Computed values

The (110) face of double perovskite Ba₂NbO₆Y (d_slab = 9.0 Å) was studied in HSE06@PBE, where its theoretical Eg equals 3.85 eV. As measured, bulk Ba2NbO6Y (Fm-3m) has a band gap of 3.8 eV (powder, diffuse reflectance). Within GGA-PBEsol, BaGeH₂O₄ (I4̄2d) is found to have a theoretical Eg of 4.30 eV. CSi₄Sn₃ (Pmm2) was studied in SCAN, where its theoretical Eg equals 0.00 eV. Within GGA-PBE, the (0001) face of rhombohedral In₂O₃ (d_slab = 9.7 Å) is found to have a theoretical Eg of 1.47 eV. Experimentally, bulk In2O3 (corundum type, R-3c) has a band gap of 3.0 eV (approximate). Within PBE0@PBE, the (100) face of Cs₂Se₃ (Cmc2₁) (d_slab = 12.2 Å) is found to have a theoretical Eg of 2.47 eV. A (001) film of AuGa (about 10 Å thick, with Al for the outermost Ga) was studied in GGA-PBE, where its theoretical Eg equals 0.00 eV. Within DFT-LDA, the (110) face of AgAl₂Cu (Pmmm) (d_slab = 6.1 Å) is found to have a theoretical Eg of 0.00 eV. The (112̄0) face of B₂NP (R3m) (d_slab = 5.8 Å) was studied in HSE, where its theoretical Eg equals 2.08 eV. Within HSE06@PBE, the (110) face of chalcopyrite MgN₂Si (d_slab = 9.8 Å) is found to have a theoretical Eg of 3.86 eV. In experiments on bulk MgN2Si (Pna21), the band gap is 5.6 eV (X-ray emission and absorption). C₂CoN₂S₂ (C2/m) was studied in GGA-PBE, where its theoretical Eg equals 0.00 eV. As measured, it has a band gap of 3.2 eV (powder, diffuse reflectance). Within PBE0@PBE, ordered In₁.₅Al₀.₅S₃ (R3) is found to have a theoretical Eg of 2.50 eV. BrKO₃ (R3m) was studied in r²SCAN, where its theoretical Eg equals 4.36 eV. The (11-20) surface of MgZnO2 (P3m1) (6.5 Å film) was studied in HSE, where its theoretical Eg equals 3.86 eV. As measured, Mg0.5Zn0.5O (alloy) has a band gap of 4.5 eV (film, metastable solid solution). NbS₃Se₅W₃ (Pm) was studied in LDA+SOC, where its theoretical Eg equals 0.00 eV. The (112̄0) face of KO₃Sb (R3̄) (d_slab = 5.5 Å) was studied in GGA-PBE, where its theoretical Eg equals 2.35 eV. Within GGA-PBEsol, the (112̄0) face of ordered InP₀.₅As₀.₅ (R3m) (d_slab = 6.3 Å) is found to have a theoretical Eg of 0.45 eV.